DFT results

According to r2SCAN, triclinic Ge3(PO4)F3 [P1, triclinic] has a highest mode slope of -2.4 cm-1/GPa, a highest mode Gruneisen parameter of -0.02 and a bulk modulus of 11 GPa.

According to r2SCAN, HfNiAl [P-62m] has a highest mode slope of 3.4 cm-1/GPa, a highest mode Gruneisen parameter of 1.59, a least Gruneisen parameter of modes from 50 cm-1 of 1.11 and a bulk modulus of 157 GPa.

According to r²SCAN+rVV10, Ca4Bi2O [I4/mmm] has a highest mode slope of 14.8 cm-1/GPa, a highest mode Gruneisen parameter of 2.31, a least Gruneisen parameter of modes from 50 cm-1 of 0.37 and a bulk modulus of 51 GPa.

According to r2SCAN, monoclinic Li2O2 [C2/m, monoclinic] has a highest mode slope of 6.2 cm-1/GPa, a highest mode Gruneisen parameter of 0.51, a least Gruneisen parameter of modes from 50 cm-1 of -0.67 and a bulk modulus of 73 GPa. In the lab, Li2O2 (P63/mmc) shows a bulk modulus of 94.77 GPa (powder, synchrotron XRD in a diamond anvil cell to 57 GPa).

According to r²SCAN+rVV10, orthorhombic V2O5 [Pnma, orthorhombic] has a highest mode slope of 1.5 cm-1/GPa, a highest mode Gruneisen parameter of 0.06, a least Gruneisen parameter of modes from 50 cm-1 of -1.2 and a bulk modulus of 43 GPa. Experiment gives V2O5 (Pmmn) a bulk modulus of 50 GPa.

According to r2SCAN, Ca2Zr7O16 [R-3] has a highest mode slope of 4.7 cm-1/GPa, a highest mode Gruneisen parameter of 1.10, a least Gruneisen parameter of modes from 50 cm-1 of 0.89 and a bulk modulus of 185 GPa.

According to r²SCAN+rVV10, K2ZnBr4 [P21] has a highest mode slope of 8.7 cm-1/GPa, a highest mode Gruneisen parameter of 0.55, a least Gruneisen parameter of modes from 50 cm-1 of 0.2 and a bulk modulus of 14 GPa.

At the r2SCAN level, hexagonal LaPdIn [P-62m, hexagonal] shows a highest mode slope of 4.2 cm-1/GPa, a highest mode Gruneisen parameter of 2.10, a least Gruneisen parameter of modes from 50 cm-1 of 1.3 and a bulk modulus of 80 GPa.

At the r2SCAN level, B20 MnSi [P213, cubic] shows a highest mode slope of 3.8 cm-1/GPa, a highest mode Gruneisen parameter of 1.59, a least Gruneisen parameter of modes from 50 cm-1 of 1.05 and a bulk modulus of 187 GPa. Experiment gives it a bulk modulus of 164 GPa.

According to r2SCAN, Cr3Si-type Ti3Pt has a highest mode slope of 2.7 cm-1/GPa, a highest mode Gruneisen parameter of 1.41, a least Gruneisen parameter of modes from 50 cm-1 of 1.03 and a bulk modulus of 165 GPa.

According to r²SCAN+U, 6H-A Ba3NiSb2O9 has a highest mode slope of 7.8 cm-1/GPa, a highest mode Gruneisen parameter of 1.19, a least Gruneisen parameter of modes from 50 cm-1 of 0.4 and a bulk modulus of 116 GPa.

According to r2SCAN, cubic CaSnF6 [Fm-3m, cubic] has a highest mode slope of 12.3 cm-1/GPa, a highest mode Gruneisen parameter of 1.20, a least Gruneisen parameter of modes from 50 cm-1 of -1.6 and a bulk modulus of 62 GPa.

According to r2SCAN, tetragonal LaPd2As2 [I4/mmm, tetragonal] has a highest mode slope of 5.5 cm-1/GPa, a highest mode Gruneisen parameter of 2.67, a least Gruneisen parameter of modes from 50 cm-1 of 2.13 and a bulk modulus of 111 GPa.

According to r²SCAN+rVV10, 6R-PbI2 [R-3m, rhombohedral] has a highest mode slope of 4.7 cm-1/GPa, a highest mode Gruneisen parameter of 0.60, a least Gruneisen parameter of modes from 50 cm-1 of 0.6 and a bulk modulus of 14 GPa. Experimentally, PbI2 (CdI2 type, P-3m1) has a bulk modulus of 14.71 GPa (298 K, isothermal, Hill average from single-crystal constants, Brillouin scattering).

At the r2SCAN level, BaNi2Al9 [P6/mmm] shows a highest mode slope of 8.1 cm-1/GPa, a highest mode Gruneisen parameter of 1.55, a least Gruneisen parameter of modes from 50 cm-1 of 0.84 and a bulk modulus of 86 GPa.

At the r2SCAN level, CuAu-ordered GaAs0.5P0.5 [P-4m2, tetragonal] shows a highest mode slope of 5.2 cm-1/GPa, a highest mode Gruneisen parameter of 1.19, a least Gruneisen parameter of modes from 50 cm-1 of -0.8 and a bulk modulus of 80 GPa.